Simulation summary

Crystal, Space group, System, Functional, Remark, Result, experiment
MgCdZn₂Se₄, "Amm2, #38", -, PBEsol, -, direction-averaged hole mass mh (harmonic mean) 0.254 m_0; modulus of rigidity (Hill average) 20.34 GPa; Young's modulus (Voigt–Reuss–Hill average) 54.50 GPa; polycrystalline Poisson's ratio ν (Hill average) 0.339; polycrystalline longitudinal sound velocity 4.128 km/s, -
Ta₂W₂Ir, "I4/mmm, #139", -, HISS, -, volume per atom 16 Å³ per atom, -
L12 Fe₃Ge, -, under uniaxial strain of -3% in the [111] direction, LDA, -, volume per atom 11 Å³ per atom, unstrained Fe3Ge (P63/mmc): volume 12.21 Å³/atom (diffraction)
Zn₃PI₃, "Pm, #6", under uniaxial strain of -3.6% in the [100] direction, PBEsol, without LO-TO splitting, ω_max(Γ) 387 cm⁻¹, -
PtAu₅, "Cmmm, #65", -, PBEsol, -, lowest zone-centre optic mode frequency (negative when imaginary) 76.94 cm⁻¹, -
YCuSnSe₂S, "Cc, #9", -, r2SCAN, -, volume per atom 24 Å³ per atom, -
MgZn₂N₂, "P3̄m1, #164", "+2% (0001) biaxial strain, out-of-plane dimension fixed", vdW-DF3-opt1, -, calculated band gap 0.2 eV, -
La₂PtCu, "Amm2, #38", -, LAK, -, "near-Fermi-level density of states (DOS, window half-width ≈ 0.2 eV) 0.888 states/eV per atom; ⟨vF⟩ 3.812 10⁵ m/s", -
Ga₃PAsBi, "Imm2, #44", -, PET-OMAD-S (machine-learned potential), -, K0 57 GPa, -
ordered Ge₀.₅Si₀.₅O₂, "Cmmm, #65", +1% isotropic strain within the (001) plane, rigid-ion Morse (force field), -, total energy per atom referenced to zero strain 2.506 meV/atom; ⟨σ∥⟩ (tension positive) 4.408 GPa, -
Mo, Im-3m, -3% uniaxial strain along [001], r2SCAN, -, electron-phonon resistivity at 300 K 5 μΩ cm, "unstrained Mo (bcc, Im-3m): resistivity 5.4 μΩ cm (293 K)"
HfGaZn, "Imma, #74", with the lattice vectors of HfGaAl, r2SCAN, -, average nearest-neighbour interatomic distance 2.755 Å; average nearest-neighbor distance at the 6-coordinate Zn site 2.610 Å, -
CsIBr₂, "R3̄m, #166", -, AM05, -, effective mass of electrons 0.82 m_0, -
InAu₂AsSe₄, "P1, #1", -, PBEsol, without LO-TO splitting, ω_max(Γ) 234 cm⁻¹, -
HfRuAl₂, "F4̄3m, #216", -, PBEsol, -, ΔHf -0.5 eV per atom, -
Y₃Mg₂Al, "P4/mmm, #123", -, PBEsol, -, "near-Fermi-level density of states (DOS, window half-width ≈ 0.2 eV) 0.974 states/eV per atom; modulus of rigidity (Hill average) 28.52 GPa; Young's modulus (Voigt–Reuss–Hill average) 72.04 GPa; second-order elastic constant C11 68.23 GPa; second-order elastic constant C12 39.99 GPa; second-order elastic constant C13 43.66 GPa", -
ordered Ga₀.₅Al₀.₅P, "Pmm2, #25", -, r2SCAN+D3(BJ)-ATM, -, ΔHf -0.6 eV per atom, -
RbIBr2, P63/mmc, -, PBEsol, -, direction-averaged hole mass mh (harmonic mean) 1.902 m_0; second-order elastic constant C11 8.85 GPa; second-order elastic constant C12 5.80 GPa; second-order elastic constant C13 7.05 GPa; second-order elastic constant C33 14.27 GPa, -
BeZn₃S₂Se₂, "Cmm2, #35", -, AK13, -, "relative permittivity εr (electronic contribution, averaged over directions) 5.163; long-wavelength index of refraction (isotropic average) 2.272", -
Ti₃Ru, "Cmcm, #63", -, PBEsol, -, ΔHf -0.4 eV per atom, -
wurtzite InSb, "P6₃mc, #186", -, SevenNet-0 (machine-learned potential), -, volume per atom 37 Å³ per atom, InSb (F-43m): volume 33.98 Å³/atom (diffraction)
Ta₃Au, "P4/mmm, #123", -, TPSS, -, "near-Fermi-level density of states (DOS, window half-width ≈ 0.2 eV) 0.912 states/eV per atom; ⟨vF⟩ 3.793 10⁵ m/s", -
In2Ga3P2As3, Imm2, +1% biaxial strain in the (001) plane, PET-MAD-S 1.6 (machine-learned potential), -, lowest zone-centre optic mode frequency (negative when imaginary) 51.79 cm⁻¹, -
PbMgSnSe₃, "Imm2, #44", -, MACE-MPA-0 (machine-learned potential), -, lowest zone-centre optic mode frequency (negative when imaginary) -63.34 cm⁻¹, -
BaCuGa, "P6̄m2, #187", with the lattice vectors of BaPdGa, PBEsol, without LO-TO splitting, ω_max(Γ) 161 cm⁻¹, -
KLi₂As, "Pmmn, #59", -, HSE06, -, Γ-point frequency of the computational cell's topmost phonon branch 449.3 cm⁻¹, -
chalcopyrite CuBSe2, I-42d, -, r2SCAN, -, "lowest zone-centre optic mode frequency (negative when imaginary) 77.99 cm⁻¹; κl,avg (300 K) 7.419 W m⁻¹ K⁻¹; κL (⊥ c, 300 K) 7.042 W m⁻¹ K⁻¹; directionally averaged lattice thermal conductivity at room temperature without isotope scattering 7.671 W m⁻¹ K⁻¹", -
Sc3MoSn2N2, P3m1, -, BEEF-vdW, -, volume per atom 16 Å³ per atom, -
MgTi₂Pd₃, "P4/mmm, #123", -, LDA, -, ΔHf -0.6 eV per atom, -
Ti₅Pt₃, "Im3̄m, #229", with the lattice vectors of Ti₅Rh₃, HSE06, -, calculated band gap 0.0 eV, -
LaAuZn₂Ge, "I4mm, #107", -, PBEsol, -, ΔHf -0.6 eV per atom, -
Sr2HgF6, Immm, -, r2SCAN+D3(BJ)-ATM, -, Γ-point frequency of the computational cell's topmost phonon branch 353.8 cm⁻¹, -